Calculated properties

crystal & space group & case & theory & volume [Å³ per atom] & measured \\
\hline
ordered Ga$_{0.5}$Al$_{1.5}$O$_3$ & R32, rhombohedral & - & PBE & 9.1 & - \\
W5MoN6 & P-6m2 & +1% biaxial strain in the (0001) plane & PBE & 10.5 & - \\
α-germanium selenide & - & - & rev-vdW-DF2 & 23.5 & volume 22.57 Å³/atom (diffraction) \\
BaSnZr$_2$O$_6$ & Pmm2, orthorhombic & - & PBE & 15.1 & - \\
high quartz (silica) & - & - & r2SCAN & 13.6 & volume 13.23 Å³/atom (diffraction) \\
2H-tin disulfide & - & at 4.5 GPa & PET-MAD-S 1.6+D3(BJ) (machine-learned potential) & 20.8 & - \\
TaVSe$_5$ & I4mm, tetragonal & - & PET-MAD-S 1.6 (machine-learned potential) & 37.0 & - \\
ScTaO4 & P-4m2 & - & SevenNet-l3i5 (machine-learned potential) & 10.8 & - \\
BaCaTi$_2$O$_6$ & Pmm2, orthorhombic & - & SevenNet-0 (machine-learned potential) & 12.8 & - \\
Cu2AlSe2 & I4/mmm & - & BLYP & 22.1 & - \\
baddeleyite (zirconium dioxide) & - & - & SevenNet-0 (machine-learned potential) & 12.2 & volume 11.72 Å³/atom (diffraction) \\
Cd$_5$ZnTe$_6$ & P3m1, trigonal & - & PET-OMAD-S (machine-learned potential) & 33.2 & - \\
hafnia & P3$_1$21, trigonal & - & PBE & 24.5 & HfO2 (P21/c): volume 11.53 Å³/atom (diffraction) \\
SnSi$_2$ & P3m1, trigonal & - & PBEsol & 24.4 & - \\
KH$_2$PO$_3$Te & Cm, monoclinic & under uniaxial strain of +1.2% in the [010] direction & SCAN & 16.4 & - \\
Be$_2$Cd$_2$Se$_3$Te & Pmm2, orthorhombic & - & PBE & 24.4 & - \\
Sc2AlGaO6 & R3 & - & PET-OMAD-S (machine-learned potential) & 10.2 & - \\
Mg2SSe & P-4m2 & +3.6% biaxial strain in the (001) plane & r2SCAN & 24.7 & - \\
TaW3Mo2N6 & P3m1 & +0.8% biaxial strain in the (0001) plane & PET-OMat-S (machine-learned potential) & 10.5 & - \\
2H-Si$_{0.5}$Ge$_{0.5}$ & - & - & r2SCAN & 21.4 & - \\
Mg3ZnGe2Si2N8 & P1 & - & PBEsol & 11.1 & - \\
Ni3In2Bi2 & C2/m & +4.5% biaxial strain in the (100) plane & CHGNet 0.3.0 (machine-learned potential) & 20.2 & - \\
LiMoC$_2$ & R-3m, rhombohedral & - & PET-OMAD-S (machine-learned potential) & 10.1 & - \\
NiAgCu$_2$In$_2$ & P-6m2, hexagonal & at 4.5 GPa & PBE & 15.6 & - \\